{"formula": "Rb₁₀SrSn₁₂", "sg": "No. 217", "xc": "r2SCAN meta-GGA", "formation enthalpy [eV atom⁻¹]": -0.41}
{"formula": "cubic perovskite potassium magnesium hydride", "xc": "r2SCAN meta-GGA", "formation enthalpy [eV atom⁻¹]": -0.36}
{"formula": "lithium gallium nitride", "sg": "No. 206", "xc": "r2SCAN meta-GGA", "formation enthalpy [eV atom⁻¹]": -0.66}
{"formula": "Bi₂Ge₂Te₅", "sg": "No. 160", "xc": "r2SCAN+rVV10", "formation enthalpy [eV atom⁻¹]": -0.14, "experimental value": "Bi2Ge2Te5 (P-3m1): formation enthalpy -210 kJ/mol (powder, 298 K, EMF of concentration cells)"}
{"formula": "La2SnO2S3", "sg": "Pnma", "xc": "r2SCAN meta-GGA", "formation enthalpy [eV atom⁻¹]": -2.37}
{"formula": "SrInF₅", "sg": "No. 15", "xc": "r2SCAN meta-GGA", "formation enthalpy [eV atom⁻¹]": -3.40}
{"formula": "PbPa₂O₆", "sg": "No. 164", "xc": "r2SCAN meta-GGA", "formation enthalpy [eV atom⁻¹]": -3.32}
{"formula": "Sr₅Cu₂O₈", "sg": "No. 139", "xc": "r2SCAN meta-GGA", "formation enthalpy [eV atom⁻¹]": -2.27}